Computed values

Calculations on Sb substituting for Sn in Si4Ge3Sn (P1) (1 in 4) with MACE-MPA-0 (machine-learned potential) yield an energy of substitution of 0.1 eV.
With PET-OMAD-S (machine-learned potential), we obtain for ZrTa4C5 (R-3m) a formation energy per atom of -0.8 eV per atom.
With DFT-PBE, we obtain for a (111) film of FeNi₃ (approximately 8 Å thick, with Co on the outermost Ni sites) a mean NN distance of 2.455 Å, a thickness t measured between outermost atomic centres of 6.071 Å and a substituent–host nearest-neighbor distance in the film of 2.440 Å.
Calculations on the (100) face of orthorhombic GaLiSSe (No. 31) (film thickness 3.9 Å) with DFT-PBEsol yield a surface energy γ of 0.3 J/m^2.
Calculations on orthorhombic Ir₂MoZrSi₂ (No. 31) with MACE-MPA-0 (machine-learned potential) yield a lowest ω_opt(Γ) (< 0 if imaginary) of 79.01 cm^-1.
With PET-MAD-S 1.6+D3(BJ) (machine-learned potential), we obtain for neutral V_{Ge} in rhombohedral Pt₂Ti₂GeSi (No. 160) (24-atom cell, μi = μi(pure element)) a formation enthalpy of 3.6 eV.
Calculations on the (110) face of tetragonal Al₂CuCo (No. 123) (film thickness 10.2 Å) with DFT-PBE yield an E_vac − EF of 4.7 eV.
Calculations on the (100) face of monoclinic VFeSi₂ (No. 4) (film thickness 13.7 Å) with DFT-PBEsol (remark: doubtful) yield a surface energy γ of 2.6 J/m^2.
When GaAlO3 (alloy, R-3c) is measured, the band gap is 6.45 eV (film, XPS energy-loss onset). Calculations on the (112̄0) face of rhombohedral GaAlO₃ (No. 161) (film thickness 9.8 Å) with DFT-HSE06 yield a theoretical direct band gap of 3.937 eV.
Calculations on Sn substituting for Si in SrAg2Si2 (I4/mmm) (1 in 10) with DFT-PBE yield an electronic DOS in a window of about ±0.4 eV centered on the Fermi energy of 0.320 states/eV per atom.
Calculations on monoclinic Al₂InScN₄ (No. 6) with GW (G₀W₀@PBE) yield a theoretical E_gap of 3.1 eV.
With MACE-MPA-0 (machine-learned potential), we obtain for neutral Ge_{Sn} in trigonal SnSi₂Ge₃ (No. 156) (24-atom cell, μi = μi(pure element)) a formation enthalpy of -0.2 eV.
Calculations on orthorhombic Zn₅S₃SeTe (No. 44) with PBEsol+D3(BJ) (remark: doubtful) yield a harmonic average of the effective mass of holes over crystal directions of 0.483 m₀.
Calculations on the (111) face of vacancy-ordered double perovskite rubidium hexabromostannate(IV) (No. 225) (film thickness 18.4 Å) with DFT-PBEsol yield an ionization energy of 6.3 eV.
With DFT (LDA), we obtain for a neutral H vacancy in a sheet of Si3H (32-atom cell) an electron affinity (EA) of 4.6 eV.
With DFT-PBEsol, we obtain for the (112̄0) face of hexagonal CuCo (No. 187) (film thickness 7.4 Å) an E_vac − EF of 4.5 eV.
Calculations on the (100) face of orthorhombic SnPb₂Se₂Te (No. 44) (film thickness 4.4 Å) with PET-OMat-S (machine-learned potential) yield a surface energy γ of 0.2 J/m^2.
Calculations on the (112̄0) face of hexagonal MoVN₂ (No. 187) (film thickness 4.2 Å) with DFT (LDA) yield an electronic DOS in a window of about ±0.2 eV centered on the Fermi energy of 0.905 states/eV per atom.
With PET-OMat-S+D3(BJ) (machine-learned potential), we obtain for the (100) surface of B3N2P (Imm2) (4.1 Å film) a surface energy γ of 1.9 J/m^2.
With DFT-PBEsol, we obtain for Ba2TiSnO6 (Fm-3m) (remark: doubtful) a harmonic average of the effective mass of holes over crystal directions of 1.058 m₀.
With DFT-r2SCAN, we obtain for the (001) face of rock-salt scandium(III) nitride (film thickness 13.6 Å) (remark: doubtful: it includes the strain energy of another functional's geometry) a surface energy γ of 1.4 J/m^2.
Calculations on the (110) surface of Fe2Co3Al (P4/mmm) (4.0 Å film) with DFT-PBE yield a mean NN distance of 2.369 Å, a geometric slab thickness excluding atomic radii of 2.410 Å and a separation of the closest pair of atoms of 2.338 Å.
With DFT-PBEsol, we obtain for Cl_{Se} in a sheet of TaSe₂ (tantalum(IV) selenide) (4.17% Cl-doped) an E_vac − EF of 5.4 eV.
With DFT (LDA), we obtain for a sheet of trigonal HfTe₂ (hafnium(IV) telluride) (No. 164) (3L) an E_vac − EF of 5.0 eV.